Calculated properties

HSE06@PBE gives ordered Cd0.5Zn0.5Se0.75Te0.25 in Pmm2 (applied [001]–[010] shear of +2.4%) a calculated energy band gap of 1.13 eV.
When ZnTe (F-43m) is measured, the band gap is 2.39 eV (2 K). PBE predicts that zinc telluride has a calculated energy band gap of 1.07 eV.
PW91 gives ordered W0.5Mo0.5Al5 in P312 a calculated energy band gap of 0.00 eV.
PBE gives In2Si2Sr in I4/mmm a calculated energy band gap of 0.00 eV.